DFT results

formula; symmetry; system; functional; remark; total magnetic moment per atom [μB/atom]; observed
TiCo2Al2; I4/mmm, no. 139; -; DFT-HSE06; -; 0.60; -
MgMn3Se3Te; P3m1, no. 156; -; DFT-r2SCAN; not the ground state; 1.88; -
MnSnN2; I-42d; on the lattice of ZnSnN2; TASK; -; 1.25; -
MnNi5; Cmmm, no. 65; -; DFT-HSE06; -; 1.32; -
Heusler MnCo2Si; Fm-3m, no. 225; (001) in-plane biaxial strain of +1%, no out-of-plane cell relaxation; DFT-PBEsol; -; 1.25; unstrained MnCo2Si (Fm-3m): saturation moment per atom 1.27 μB
MnCo2CuN; P4/mmm, no. 123; -; DFT (LDA); -; 0.83; -
NiSbO2; C2221, no. 20; +3% uniaxial strain parallel to [100]; DFT-PBEsol; -; 0.27; -
Tl2VF6; Fm-3m; +1.6% uniaxial strain along [111]; SCAN+rVV10; -; 0.11; -
WVSe2Te2; P3m1, no. 156; -; HSE03; -; 0.17; -
KLu2FeO6; R-3, no. 148; -; DFT-PBEsol; -; 0.30; -
TaCo2Al; Fm-3m, no. 225; -2.25% uniaxial strain parallel to [110]; TPSS; -; 0.50; unstrained TaCo2Al (Fm-3m): saturation moment per atom 0.375 μB
Mn2OsC6As6; P-31m, no. 162; -; DFT-PBEsol; -; 0.66; -
FeV; Pm-3m, no. 221; biaxial ε∥ = -1%, (001) plane; DFT-r2SCAN; doubtful; 0.40; unstrained FeV (Pm-3m): saturation moment per atom 0.41 μB (saturation magnetisation)
bismuth chromite; R-3c, no. 167; -; PBEsol+SOC; not the ground state; 0.60; BiCrO3 (C2/c): saturation moment per atom 0.01 μB (in a saturating field, approximate weak net moment of antiferromagnet, below 120 K)
copper chromium diselenide; R3m, no. 160; at 5 gigapascals; DFT-HSE06; -; 0.75; -
NiGeO3; R-3, no. 148; -; TASK; -; 0.40; -
TbMn2Si2; I4/mmm, no. 139; -; DFT-r2SCAN; "not the ground state; doubtful: the cell isn't fully relaxed"; 2.11; saturation moment per atom 1.12 μB (ThCr2Si2 type, powder, 4.2 K, at 20 kOe, Faraday method)
AgMnO2; C2/m, no. 12; biaxial ε∥ = -2%, (100) plane; DFT-HSE06; not the ground state; 1.00; -
CsErS2; R-3m, no. 166; biaxial ε∥ = -2.4%, (0001) plane; DFT-r2SCAN; -; 0.75; -
M'-type gadolinium orthotantalate; -; biaxial ε∥ = +2%, (001) plane; TASK; -; 1.17; unstrained GdTaO4 (C2/c): saturation moment per atom 1.147 μB (powder, saturating magnetisation at 2 K and 9 T)
MnCdCl2; C2/m, no. 12; -; PBEsol+SOC; -; 0.00; -
MnRuPdAl; F-43m; -; WC; not the ground state; 1.00; -
Co2MnSn; Fm-3m; -; r2SCAN+rVV10; -; 1.30; saturation moment per atom 1.258 μB (5 K, SQUID magnetometry)
MoMn2Pt; P4/mmm; on the lattice of CrMn2Pt; optB88-vdW; doubtful; 0.43; -